tetragonal Sr$_{2}$YFe$_{3}$O$_{8}$ in P4/mmm, tetragonal
functional: r2SCAN
largest atomic moment: 3.68 μB
magnetisation: 0.00 T
lead of parallel spins over the best other order: -342 meV per magnetic atom

BiSbTe2 in P3m1
functional: r2SCAN+rVV10
formation energy: -0.14 eV/atom

orthorhombic TaPtTe$_{5}$ in Cmcm, orthorhombic
functional: r2SCAN+D4
density: 8.43 g/cm³
energy above competing phases: -10 meV/atom
states at Fermi level: 0.20 per eV per atom

monoclinic WO$_{3}$(012) surface in P2$_{1}$/c, monoclinic
functional: r2SCAN
surface energy: 0.54 J/m2

monoclinic Ag$_{16}$Cd$_{7}$NiSi$_{8}$O$_{32}$ in C2, monoclinic
functional: HSE06
calculated band gap: 1.63 eV

trigonal LiMgIn in P3m1, trigonal
functional: r2SCAN
formation energy: -0.22 eV/atom

cubic PtBiSb(201) surface in P2$_{1}$3, cubic
functional: PBEsol
surface energy: 0.85 J/m2

cubic MgTi$_{3}$(221) surface in Pm$\bar{3}$m, cubic
functional: r2SCAN
surface energy: 1.61 J/m2

monoclinic Ta$_{4}$CN in C2/m, monoclinic
functional: r2SCAN
resistivity at 300 K of a square wire 8 nm wide in r2SCAN: 24.4 μΩ cm

La4Ti3O12 in R-3
functional: an optimally tuned hybrid with spin-orbit coupling
calculated band gap: 4.81 eV
measured: band gap 3.95 eV (powder, diffuse reflectance onset)

triclinic VIn$_{3}$Al$_{8}$Sb$_{12}$(100) surface in P1, triclinic
functional: r2SCAN+rVV10
surface energy: 0.79 J/m2

tetragonal Ga$_{4}$SnSb$_{2}$Te in I$\bar{4}$2m, tetragonal, Mg interstitial defect
functional: the study of a defect (r2SCAN+rVV10, against HSE06's band edges)
defect's formation energy in mid-gap, under the growth that favours it: 2.18 eV
interstitial's formation energy in mid-gap, from its element: 0.95 eV

tetragonal Mg$_{5}$Ag$_{3}$ in P4/mmm, tetragonal
functional: r2SCAN
density: 4.87 g/cm³
energy above competing phases: 13 meV/atom
cohesive energy: 2.31 eV/atom
states at Fermi level: 0.25 per eV per atom

monoclinic Sr$_{2}$Mg(BO$_{3}$)$_{2}$ in C2/m, monoclinic
functional: r2SCAN
volume: 11.3 Å³/atom
measured: volume 11.35 Å³/atom (113 K, diffraction)

tetragonal La$_{16}$Si$_{11}$Sb(100) surface in P$\bar{4}$, tetragonal
functional: r2SCAN
surface energy: 0.99 J/m2

Cu2MgSnS4 in I-42m, neutral Mg vacancy, Mg-rich
functional: r2SCAN
formation energy: 3.70 eV

GdSb2 in Cmce, (100) surface
functional: r2SCAN+rVV10
surface energy: 0.85 J/m2

orthorhombic La$_{4}$IrGa$_{3}$ in Pmm2, orthorhombic
functional: r2SCAN+rVV10
density: 7.53 g/cm³
energy above competing phases: 37 meV/atom
cohesive energy: 4.89 eV/atom
states at Fermi level: 0.91 per eV per atom

trigonal Gd$_{2}$HgO$_{4}$ in P$\bar{3}$m1, trigonal
functional: r2SCAN
density: 8.31 g/cm³
energy above competing phases: -38 meV/atom
cohesive energy: 5.65 eV/atom

brannerite-type ZnV$_{2}$O$_{6}$ in C2/m, monoclinic
functional: r2SCAN+rVV10
formation energy: -2.37 eV/atom

skutterudite CoAs$_{3}$
functional: r2SCAN
density: 6.83 g/cm³
energy above competing phases: -77 meV/atom
cohesive energy: 3.62 eV/atom
measured: density 6.84 g/cm³

orthorhombic YGe$_{3}$ in Cmcm, orthorhombic
functional: PBEsol
density: 6.36 g/cm³
energy above competing phases: -2 meV/atom
states at Fermi level: 0.30 per eV per atom

tetragonal LiInSnO$_{4}$ in P4$_{1}$22, tetragonal
functional: r2SCAN+rVV10
magnetic moment: 0.00 μB/atom

cubic Bi$_{3}$In$_{5}$Se$_{12}$ in Ia$\bar{3}$d, cubic
functional: HSE06
calculated band gap: 1.94 eV